Simulation summary

Ca3Zn2As4 in C2/m by PBEsol => bulk modulus B 56 GPa
Sn2Ge3Si3 in Amm2, orthorhombic by r2SCAN => cell length a 4.107 Å, lattice parameter b 8.193 Å, lattice constant c 11.67 Å, density 4.564 g/cc, average nearest-neighbour interatomic distance 2.481 Å
Pb2ZrTiO6 in Fm-3m by r2SCAN => cell length a 8.093 Å, density 8.139 g/cc, average nearest-neighbour interatomic distance 2.154 Å
YGe3 in Cmcm, at 6 GPa by r2SCAN => D(E) averaged from about 0.2 eV below to about 0.2 eV above EF 0.272 states/eV per atom
Al3Cu3Ir in R3m, rhombohedral by SevenNet-l3i5 (machine-learned potential) => mean atomic volume 14 Å³/atom
Pb4MgSSe4 in I4/m, tetragonal, (001) in-plane biaxial strain of +1% by HSE06 => CBM effective mass 0.21 m₀
In4La3Ge2 in C2/m, monoclinic, (001) in-plane biaxial strain of +3% by PBEsol => D(E) averaged from about 0.2 eV below to about 0.2 eV above EF 0.456 states/eV per atom, E(ε) − E(0) 22.50 meV per atom, mean in-plane normal stress in the tension-positive convention 4.113 GPa
molybdenum diselenide in P-6m2, hexagonal, under 1 GPa by rev-vdW-DF2 => calculated min. direct gap 1.516 eV; vs experimental value: MoSe2 (P63/mmc) at ambient pressure: smallest direct gap 1.47 eV (single crystal, optical absorption)
PdCs2F3I in Amm2, orthorhombic by r2SCAN => ΔHf -2.1 eV/atom
SnZn4Mn in R3m, rhombohedral by r2SCAN (remark: doubtful) => ΔHf 0.1 eV/atom
Ni3PtLa2 in R-3m, rhombohedral by PBEsol => c33 196.7 GPa, c44 43.43 GPa, isotropic Poisson ratio (VRH) 0.346, polycrystalline P-wave velocity 4.199 km/s, polycrystalline shear wave velocity 2.040 km/s, θD from the mean sound velocity 266.6 K
HgZnCdMgTe4 in Pmm2, orthorhombic by r2SCAN => reciprocal of the direction-averaged inverse hole effective mass 0.243 m₀
C12H16Cl4N2O6Pt in P-1, triclinic, under 2 GPa by r2SCAN+SOC => CBM effective mass 1.80 m₀
Zn2SeTe in Cm, monoclinic by MGGAC => reciprocal of the direction-averaged inverse hole effective mass 0.361 m₀
Ag3AlGa2S6 in P31m, P31m order with 33% unlike pairs by HSE06 => median of the energy distribution of optical transitions 6.298 eV, E_rel (reference: P31m ordering, 67% unlike pairs) -0.048 meV per atom
FeTlCl6 in R-3, rhombohedral, uud spin arrangement by PBEsol => average nearest-neighbour interatomic distance 2.395 Å
IrMn3 in I4/mmm, tetragonal, (001) in-plane biaxial strain of +2.4% by PBEsol => relative change in the (001) interplanar spacing -2.247 %
Mn2MoN in R3m, +2% biaxial strain in the (11-20) plane, other dimensions held by CHGNet 0.3.0 (machine-learned potential) => E(ε) − E(0) 9.068 meV per atom, mean in-plane normal stress in the tension-positive convention 6.870 GPa
VNaCsF2Br4 in I-4m2, tetragonal by PBEsol => mean atomic volume 28 Å³/atom
CuK4Br5 in R3m, rhombohedral by LDA (remark: doubtful: it relaxed to a cell whose proportions differ from the given one's by over 8%) => mean atomic volume 35 Å³/atom
Pb2GeSe4 in P2_1/m, monoclinic, with the lattice vectors of Ba2GeSe4 by HSE06 => calculated E_gap 1.6 eV; vs experimental value: unstrained Pb2GeSe4 (α, monoclinic): band gap 1.42 eV
Al4Mg4CaSrN8 in P1, triclinic, +2.25% (001) biaxial strain, out-of-plane dimension fixed by vdW-DF2 => E(ε) − E(0) 10.69 meV per atom, mean in-plane normal stress in the tension-positive convention 5.803 GPa
Cd5Zn2Se2Te5 in R3m, +0.8% uniaxial strain along [0001] by SevenNet-0 (machine-learned potential) => E(ε) − E(0) 0.288 meV per atom, uniaxial normal stress (compression negative) 0.356 GPa
UYO4 in P4/mmm, tetragonal, (001) in-plane biaxial strain of +2.4% by r2SCAN => maximum local spin moment 0.986 μB, E(ε) − E(0) 21.62 meV per atom, mean in-plane normal stress in the tension-positive convention 11.03 GPa
CaHfN2 in P4/nmm by PET-OMat-S (machine-learned potential) => frequency of the lowest Γ-point optical mode (negative values denote imaginary frequencies) -39.80 cm⁻¹
lithium monoboride in P6_3/mmc, hexagonal by PBEsol => density 1.386 g/cc, average nearest-neighbour interatomic distance 1.989 Å, cell length a 3.972 Å, lattice constant c 3.113 Å, ⟨dNN⟩ (Li site, 6-fold coordination) 2.422 Å
theta-CuAl2 in I4/mcm, tetragonal by EAM (force field) => mean atomic volume 16 Å³/atom; vs experimental value: volume 14.96 Å³/atom (diffraction)
Cr4ScC4 in I4/m, tetragonal by vdW-DF2 => D(E) averaged from about 0.2 eV below to about 0.2 eV above EF 0.783 states/eV per atom
PtCo in Pmma, orthorhombic, under 20 GPa by PBEsol+SOC => magnetic moment per atom 1.1 μB/atom; vs experimental value: PtCo (P4/mmm) at ambient pressure: net moment 1.2 μB/atom
Hg2SnSTe2 in Imm2, orthorhombic by PBEsol => mean atomic volume 26 Å³/atom
AuH4WNTe4 in I-4, tetragonal by SCAN => calculated E_gap 0.6 eV
Sc4Sb2BiP in P-3m1, trigonal by r2SCAN+SOC => ΔHf -1.2 eV/atom